| formula | space group | case | theory | remark | volume [Å³/atom] | expt. |
|---|---|---|---|---|---|---|
| monoclinic LiMnMo<sub>2</sub>O<sub>8</sub> | C2/c | - | PBE+U | - | 11.3 | - |
| monoclinic Hg<sub>2</sub>ZnTe<sub>3</sub> | C2 | -2% biaxial strain in the (100) plane | PET-OMat-S (machine-learned potential) | - | 30.9 | - |
| monoclinic LuInTa<sub>2</sub>O<sub>8</sub> | P2 | -1.5% biaxial strain in the (001) plane | DFT-LDA | - | 11.7 | - |
| Mg14SiSb | Amm2 | - | DFT (PBE) | - | 22.3 | - |
| hexagonal LaCu<sub>2</sub> | P6/mmm | -0.5% biaxial strain in the (11-20) plane | DFT (PBEsol) | - | 19.7 | unstrained LaCu2 (P6/mmm): volume 20.76 Å³/atom (diffraction) |
| monoclinic silicon(IV) oxide | Cc | -1.5% uniaxial strain along [100] | non-SCC DFTB (tight binding) | - | 14.3 | unstrained SiO2 (Cc): volume 14.65 Å³/atom (diffraction) |
| RuSbAs | Pmn21 | - | DFT (PBE) | - | 19.5 | - |
| monoclinic ScNi<sub>6</sub>C<sub>2</sub>Te<sub>2</sub> | Pm | - | MACE-MPA-0 (machine-learned potential) | - | 14.6 | - |
| face-centered cubic rhenium | - | - | optB88-vdW | - | 15.0 | Re (P63/mmc): volume 14.71 Å³/atom (diffraction) |
| CdInNH2 | P-6m2 | - | rev-vdW-DF2 | - | 15.8 | - |
| tetragonal TiGaAl<sub>2</sub>Sb<sub>4</sub> | P-4m2 | - | r2SCAN meta-GGA | - | 30.0 | - |
| orthorhombic NaAlAsI | Fmmm | +1% biaxial strain in the (010) plane | MACE-MPA-0+D3(BJ) (machine-learned potential) | - | 26.2 | - |
| cubic GdLaPd<sub>4</sub> | F-43m | - | PET-OMat-S (machine-learned potential) | - | 19.8 | - |
| MgCd2Zn2O5 | R3m | - | MACE-MPA-0 (machine-learned potential) | - | 14.1 | - |
| cubic Mg<sub>3</sub>Cu<sub>3</sub>As<sub>4</sub> | P-43m | - | DFT (PBE) | - | 20.9 | - |
| alpha-TiNBr | Pmmn | -0.75% biaxial strain in the (001) plane | DFT-LDA | - | 16.8 | unstrained TiNBr (Pmmn): volume 18.26 Å³/atom (diffraction) |
| hexagonal ordered W<sub>0.5</sub>Mo<sub>0.5</sub>S<sub>2</sub> | P-6m2 | -3% biaxial strain in the (0001) plane | GFN1-xTB (tight binding) | doubtful: it relaxed to a cell whose proportions differ from the given one's by over 8% | 16.4 | - |
| orthorhombic ordered Ga<sub>0.75</sub>Al<sub>0.25</sub>As | Amm2 | at 1.5 GPa | PET-MAD-S 1.6+D3(BJ) (machine-learned potential) | - | 22.0 | - |
| InBN2 | P3m1 | - | PET-OMAD-S (machine-learned potential) | - | 10.5 | - |
| tetragonal Cr<sub>2</sub>ZrCN<sub>2</sub> | I4mm | -1.2% biaxial strain in the (001) plane | r2SCAN meta-GGA | - | 10.2 | - |
| hexagonal CdAs | P6<sub>3</sub>/mmc | - | PET-OMAD-S (machine-learned potential) | - | 22.1 | - |
| orthorhombic NbZr<sub>2</sub>O<sub>6</sub> | Immm | -1.6% biaxial strain in the (001) plane | LAK | - | 11.0 | - |
| triclinic SiGeSeS<sub>3</sub> | P1 | - | PET-MAD-S 1.6 (machine-learned potential) | - | 24.3 | - |
| NaCl-type yttrium monoselenide | - | - | DFT (PBE) | - | 24.0 | volume 23.19 Å³/atom (diffraction) |